Experiment gives CsAuBr3 (I4/mmm) an optical gap of 1.6 eV (distorted perovskite, optical reflectivity). Within AM05, mixed-valence perovskite CsAuBr3 is found to have a calculated band gap of 0.74 eV.

When WTe2 (1T' monolayer, Pmn21) is measured, the band gap is 0.06 eV (monolayer, film, ARPES). Within PBE0, WTe2 (Pmn21) is found to have a calculated band gap of 0.00 eV.

As measured, Y2O3 (Ia-3) has a band gap of 5.6 eV (cubic). Within DD-r²SCANH with spin-orbit coupling, cubic yttria (on the r2SCAN structure) is found to have a calculated band gap of 6.81 eV.

In the lab, Sn2P2Se6 (P21/c) shows a band gap of 1.73 eV (single crystal). Within LAK, monoclinic tin selenohypodiphosphate (P21/c) (on the r2SCAN+rVV10 structure) (remark: it relaxed far from the starting structure) is found to have a calculated band gap of 1.61 eV.

Experimentally, InAs (F-43m) has a band gap of 0.35 eV (bulk). zinc-blende indium(III) arsenide (on the r2SCAN+rVV10 structure) was studied in G0W0@HSE06, where its calculated band gap equals 0.51 eV.

Within r²SCAN0, MgAl2O4 spinel (Fd-3m) is found to have a calculated band gap of 8.64 eV.

α-potassium nitrate was studied in r²SCAN0, where its calculated band gap equals 6.26 eV.

Experimentally, ZrNiSn (F-43m) has a band gap of 0.45 eV (half-Heusler, single crystal, optical reflectivity with Kramers-Kronig analysis). half-Heusler ZrNiSn (F-43m) was studied in HSEsol, where its calculated band gap equals 0.61 eV.

cubic silicon diarsenide (on the r2SCAN structure) was studied in HISS, where its calculated band gap equals 0.00 eV.

monoclinic LiAlSi2O6 (C2/c) was studied in DFT-HSE06, where its calculated band gap equals 7.54 eV.

In the lab, NbS2Cl2 (C2/m) shows a band gap of 1.89 eV (single crystal, 298 K, indirect, optical absorption). monoclinic NbS2Cl2 (C2/m) (on the r2SCAN+rVV10 structure) was studied in GLLB-SC, where its calculated band gap equals 2.44 eV.

When InF3 (R-3c) is measured, the band gap is 8.2 eV. Within PBE+D3, rhombohedral indium(III) fluoride (R-3c) is found to have a calculated band gap of 4.10 eV.

Within B3LYP, rhombohedral titanium(III) fluoride (R-3c) is found to have a calculated band gap of 2.59 eV.

As measured, Cs3Cu2I5 (Pnma) has a band gap of 3.8 eV (single crystal). orthorhombic Cs3Cu2I5 (Pnma) (on the r2SCAN+rVV10 structure) was studied in CAM-B3LYP, where its calculated band gap equals 6.63 eV.

Measurements on YPO4 (I41/amd) find an optical gap of 8.55 eV (powder, 7 K, exciton peak in VUV luminescence excitation spectrum). xenotime YPO4 (I41/amd) (on the r2SCAN structure) was studied in an optimally tuned hybrid with spin-orbit coupling, where its calculated band gap equals 9.47 eV.

Experimentally, Pb5Ge3O11 (P3) has a band gap of 3.2 eV (single crystal, approximate). trigonal lead germanate (P3) was studied in optB86b-vdW, where its calculated band gap equals 2.37 eV.

In the lab, CaTa4O11 (P6322) shows a band gap of 4.4 eV (powder). calciotantite (CaTa4O11) (on the r2SCAN structure) was studied in G0W0@PBE, where its calculated band gap equals 5.26 eV.

Measurements on GeI2 (P-3m1) find a band gap of 2.59 eV (optical measurement). Within LC-ωPBE, 1T-germanium diiodide (on the r2SCAN+rVV10 structure) is found to have a calculated band gap of 6.88 eV.

In experiments on La2Ti2O7 (P21), the optical gap is 4.0 eV. La2Ti2O7 (P21) (on the r2SCAN structure) was studied in DFT-HSE06, where its calculated band gap equals 4.49 eV.

Measurements on ZrSnS3 (Pnma) find a band gap of 1.16 eV (powder, optical measurement). Within MS2, orthorhombic ZrSnS3 (Pnma) is found to have a calculated band gap of 1.14 eV.

pyrophanite (manganese(II) titanate) (on the r2SCAN+U structure) was studied in G0W0@r²SCAN, where its calculated band gap equals 3.31 eV.

In experiments on Si (Fd-3m), the band gap is 1.11 eV (298 K). diamond cubic silicon (Fd-3m) (on the r2SCAN structure) was studied in r²SCAN0, where its calculated band gap equals 1.86 eV.

In experiments on RhSe2 (IrSe2 structure, Pnma), the optical gap is 0.6 eV (polycrystal, n-type). pyrite-type rhodium diselenide (on the r2SCAN structure) was studied in mBJ, where its calculated band gap equals 0.00 eV.

cubic Ba2YbTaO6 (Fm-3m) was studied in PBE0, where its calculated band gap equals 5.71 eV.